DFT results

[r2SCAN] tetragonal NdZnAsO [P4/nmm, No. 129] (remark: 4f levels left out): band gap pressure coefficient = -9.7 meV/GPa, computed derivative of the band gap with respect to ln V = 0.74 eV, computed direct-gap volume deformation potential aV = 0.74 eV, modulus of hydrostatic compression = 76.7 GPa
[r2SCAN+rVV10] C16H14N2O4 [P-1]: band gap pressure coefficient = -124 meV/GPa, computed derivative of the band gap with respect to ln V = 1.74 eV, computed direct-gap volume deformation potential aV = 1.74 eV, modulus of hydrostatic compression = 14.0 GPa
[r2SCAN+rVV10] Nb2OF8 [P2/c]: band gap pressure coefficient = 32.4 meV/GPa, computed derivative of the band gap with respect to ln V = -0.45 eV, computed direct-gap volume deformation potential aV = -0.23 eV, modulus of hydrostatic compression = 13.8 GPa
[r2SCAN+rVV10] triclinic RbBi2Br7 [P-1, No. 2]: band gap pressure coefficient = -75.8 meV/GPa, computed derivative of the band gap with respect to ln V = 1.17 eV, computed direct-gap volume deformation potential aV = 1.36 eV, modulus of hydrostatic compression = 15.5 GPa
[r2SCAN+U] Ba3NiRu2O9 [P-3m1]: band gap pressure coefficient = -3.3 meV/GPa, computed derivative of the band gap with respect to ln V = 0.49 eV, computed direct-gap volume deformation potential aV = 0.49 eV, volume dependence of the magnetic moment, ∂ln m/∂ln V = 0.25, modulus of hydrostatic compression = 152 GPa
[r2SCAN] monoclinic SrSn(PO4)2 [C2/m, No. 12]: band gap pressure coefficient = 74.5 meV/GPa, computed derivative of the band gap with respect to ln V = -4.77 eV, computed direct-gap volume deformation potential aV = -4.39 eV, modulus of hydrostatic compression = 64.0 GPa
[r2SCAN] orthorhombic Ca4MgS5 [Immm, No. 71]: band gap pressure coefficient = -36.2 meV/GPa, computed derivative of the band gap with respect to ln V = 2.32 eV, computed direct-gap volume deformation potential aV = 1.91 eV, modulus of hydrostatic compression = 64.0 GPa
[r2SCAN+rVV10] rhombohedral ZrHSeCl [R3m, No. 160]: band gap pressure coefficient = -12.7 meV/GPa, computed derivative of the band gap with respect to ln V = 0.40 eV, computed direct-gap volume deformation potential aV = -0.25 eV, modulus of hydrostatic compression = 31.6 GPa
[r2SCAN] wadeite-type K2Si4O9: band gap pressure coefficient = 67.7 meV/GPa, computed derivative of the band gap with respect to ln V = -6.61 eV, computed direct-gap volume deformation potential aV = -6.13 eV, modulus of hydrostatic compression = 97.5 GPa
[r2SCAN] RbCr3S5 [C2/m]: band gap pressure coefficient = -19.7 meV/GPa, computed derivative of the band gap with respect to ln V = 1.11 eV, computed direct-gap volume deformation potential aV = 1.09 eV, volume dependence of the magnetic moment, ∂ln m/∂ln V = 0.31, modulus of hydrostatic compression = 56.4 GPa
[r2SCAN] In2O3 [C2/m]: band gap pressure coefficient = 33.3 meV/GPa, computed derivative of the band gap with respect to ln V = -4.94 eV, computed direct-gap volume deformation potential aV = -5.40 eV, modulus of hydrostatic compression = 148 GPa [expt.: In2O3 (Ia-3): bulk modulus 184 GPa (powder, synchrotron XRD in diamond anvil cell at room temperature)]
[r2SCAN] monoclinic Ba2Mg3H10 [C2/m, No. 12]: band gap pressure coefficient = 31.6 meV/GPa, computed derivative of the band gap with respect to ln V = -1.29 eV, computed direct-gap volume deformation potential aV = -0.55 eV, modulus of hydrostatic compression = 40.8 GPa